First-principles data

orthorhombic Ag3Sn; r2SCAN meta-GGA; volume 18.9 Å³/atom; vs lab value: volume = 18.49 Å³/atom (diffraction)
monoclinic Ge3 O8 Sr2 (space group P21/c); r2SCAN0; volume 15.1 Å³/atom
orthorhombic Ba2SiO4 (space group Pnma); r2SCANh; volume 15.9 Å³/atom; vs lab value: volume = 15.84 Å³/atom (diffraction)
wurtzite BeO; r2SCAN meta-GGA; volume 6.8 Å³/atom; vs lab value: volume = 6.90 Å³/atom (diffraction)
tetragonal intermetallic Ni7Cu2 (space group I4/mmm); r2SCAN meta-GGA; volume 10.7 Å³/atom
monoclinic scandium telluride ScTe2 (space group C2/m); r2SCAN meta-GGA; volume 31.1 Å³/atom
triclinic rubidium tin sulfide RbSnS3 (space group P-1); r2SCAN+rVV10; volume 28.1 Å³/atom
tetragonal zinc scandium gallium oxide ZnScGaO4 (space group P4122); r2SCAN meta-GGA; volume 11.1 Å³/atom
Cu2ZnSiSe2S2 (space group P1); r2SCAN meta-GGA; volume 19.4 Å³/atom
tetragonal intermetallic CaZr2Ir2 (space group I4/mmm); r2SCAN meta-GGA; volume 22.4 Å³/atom
Nd2Rh2Pd4B (space group P4/mmm); r2SCAN meta-GGA; volume 16.5 Å³/atom
monoclinic intermetallic Ca3Pt4Al7 (space group C2/m); r2SCAN meta-GGA; volume 18.4 Å³/atom